First-principles data

PbGeTe2 (R3m) was studied in DFT-HSE06, where its computed direct gap E<sub>g</sub>^dir equals 1.14 eV.

ScTi<sub>3</sub>Sb<sub>4</sub> (P-3m1, no. 164) was studied in r²SCAN+rVV10, where its enthalpy of formation equals -0.71 eV per atom.

CoAl<sub>2</sub> (I4/mmm, no. 139) was studied in DFT-r2SCAN, where its magnetization M equals 0.00 μB per atom.

PAt3O4 (Pbcn) was studied in r²SCAN+rVV10, where its mean atomic volume equals 22.8 Å³/atom.

Within r²SCAN+U, Li<sub>8</sub>Mn<sub>3</sub>Sn<sub>4</sub>O<sub>15</sub> (C2/m, no. 12) is found to have a net magnetisation per magnetic atom with non-collinear spins allowed of 0.00 μ_B.

SrCdAlF<sub>7</sub> (Pccn, no. 56) was studied in DFT-r2SCAN, where its enthalpy of formation equals -3.58 eV per atom.

In<sub>2</sub>NbO<sub>5</sub> (Pc, no. 7) was studied in DFT-r2SCAN, where its density equals 5.91 g/cm^3 and its atomization energy per atom equals 5.39 eV per atom.

Within the learned potential PET-MAD, at its own relaxed structure and not DFT's, Sc6Ge (P-1) is found to have a volume after relaxation with a machine learning potential of 23.17 Å³/atom, a ML-potential energy of formation for structures optimised with the same potential of -0.288 eV per atom and an energy relative to competing phases from a machine-learning potential at its own optimized geometries of 71 meV atom⁻¹.

Within HSEsol, Th<sub>3</sub>SbAs<sub>3</sub> (P2<sub>1</sub>3, no. 198) is found to have a computed direct gap E<sub>g</sub>^dir of 0.29 eV, a computed E<sub>g</sub> (with SOC) of 0.23 eV, a density of 9.70 g/cm^3 and a decomposition energy ΔE<sub>d</sub> (compound minus competing phases) of 41 meV atom⁻¹.

RbKPt (P63/mmc) was studied in DFT-r2SCAN, where its enthalpy of formation equals -0.02 eV per atom.

LiBiCu<sub>2</sub>Fe<sub>4</sub>O<sub>12</sub> (Immm, no. 71) was studied in DFT-r2SCAN, where its highest magnetic moment on any atom equals 3.13 μ_B, its μ_0M_s equals 0.84 T, its absolute DOS spin polarization at E<sub>F</sub> equals 61 % and its ferromagnetic stabilization energy relative to the lowest competing magnetic order equals 47.1 meV per magnetic atom.

Ba<sub>3</sub>YWAs<sub>5</sub> (P-62m, no. 189) was studied in DFT-r2SCAN, where its density equals 5.91 g/cm^3, its decomposition energy ΔE<sub>d</sub> (compound minus competing phases) equals 230 meV atom⁻¹ and its atomization energy per atom equals 4.23 eV per atom.

Within DFT-HSE06, Cs2TlInS4 (C2) is found to have a computed direct gap E<sub>g</sub>^dir of 3.03 eV, a density of 3.96 g/cm^3 and a decomposition energy ΔE<sub>d</sub> (compound minus competing phases) of 49 meV atom⁻¹.

Within r²SCAN+rVV10, TaCO<sub>4</sub> (P2<sub>1</sub>/c, no. 14) is found to have a density of 5.58 g/cm^3, a decomposition energy ΔE<sub>d</sub> (compound minus competing phases) of 69 meV atom⁻¹ and an atomization energy per atom of 6.85 eV per atom.

BeInAlSiN4 (Pc) was studied in DFT-HSE06, where its computed direct gap E<sub>g</sub>^dir equals 4.56 eV, its density equals 4.72 g/cm^3 and its decomposition energy ΔE<sub>d</sub> (compound minus competing phases) equals 75 meV atom⁻¹.

W<sub>2</sub>Mo<sub>2</sub>Mn<sub>3</sub> (P6/mmm, no. 191) was studied in DFT-PBEsol, where its compression modulus equals 308 GPa.

Sr<sub>2</sub>YGaO<sub>5</sub> (P2<sub>1</sub>/c, no. 14) was studied in r²SCAN+U, where its enthalpy of formation equals -3.13 eV per atom.

Ag<sub>2</sub>CuPO<sub>4</sub> (Cc, no. 9) was studied in r²SCAN+rVV10, where its enthalpy of formation equals -1.26 eV per atom.

Within r²SCAN+U, Fe<sub>3</sub>TiO<sub>6</sub> (C2/m, no. 12) is found to have a compression modulus of 121 GPa.

hafnium oxide (HfO<sub>2</sub>) (Pbcn, no. 60) (no spin) was studied in DFT-r2SCAN, where its mean atomic volume equals 12.2 Å³/atom. In experiments on HfO2 (P21/c), the volume is 11.53 Å³/atom (diffraction).

Ca<sub>2</sub>Ni<sub>3</sub> (P4<sub>3</sub>32, no. 212) was studied in DFT-r2SCAN, where its magnetization M equals 0.15 μB per atom.

LiVSiO<sub>4</sub> (P4<sub>1</sub>22, no. 91) was studied in r²SCAN+U, where its enthalpy of formation equals -2.75 eV per atom.

V<sub>3</sub>Se<sub>4</sub>S<sub>2</sub> (P-6m2, no. 187) was studied in r²SCAN+rVV10, where its mean atomic volume equals 20.1 Å³/atom.

The (001) surface of As2TeSeS (Cc) was studied in r²SCAN+rVV10, where its surface energy per unit area equals 0.20 J/m^2.

Within DFT-r2SCAN, ZrMnRu<sub>4</sub>Ga<sub>4</sub> (P4/mmm, no. 123) is found to have a compression modulus of 175 GPa.

MgBe<sub>5</sub>P<sub>4</sub> (P2/m, no. 10) was studied in DFT-r2SCAN, where its magnetization M equals 0.00 μB per atom.

Ba6Hf4ReTcO18 (P2/m) was studied in DFT-r2SCAN, where its E(lowest collinear) − E(spin spiral) equals 5.6 meV per magnetic atom, its turn angle per unit length of the magnetic spiral equals 197 ° per nm, its modulation period of the spiral spin structure equals 18 angstrom and its angle away from parallel or antiparallel alignment for the spiral's nearest rotating spins equals 65 °.

MnFeCo<sub>2</sub>Al<sub>4</sub> (Imm2, no. 44) was studied in DFT-r2SCAN, where its highest magnetic moment on any atom equals 3.04 μ_B, its μ_0M_s equals 0.00 T, its absolute DOS spin polarization at E<sub>F</sub> equals 0.00 % and its ferromagnetic stabilization energy relative to the lowest competing magnetic order equals -17 meV per magnetic atom.

triclinic Ag2O5RuSc (P-1, no. 2) was studied in DFT-r2SCAN, where its computed direct gap E<sub>g</sub>^dir equals 0.85 eV.

Within r²SCAN+rVV10, PtTi2Te4 (P2/m) (remark: the magnetic order is undecided) is found to have a highest magnetic moment on any atom of 0.08 μ_B, a μ_0M_s of 0.00 T, an absolute DOS spin polarization at E<sub>F</sub> of 9 % and a ferromagnetic stabilization energy relative to the lowest competing magnetic order of 0.0 meV per magnetic atom.

Within r²SCAN+rVV10, Hg<sub>2</sub>Se (R-3m, no. 166) is found to have a density of 9.63 g/cm^3, a decomposition energy ΔE<sub>d</sub> (compound minus competing phases) of 86 meV atom⁻¹, an atomization energy per atom of 1.46 eV per atom and a total DOS at the Fermi energy of 0.11 per eV per atom.

Within DFT-r2SCAN, PbY<sub>2</sub>ZrO<sub>6</sub> (R3, no. 146) is found to have a computed bandgap energy of 3.38 eV.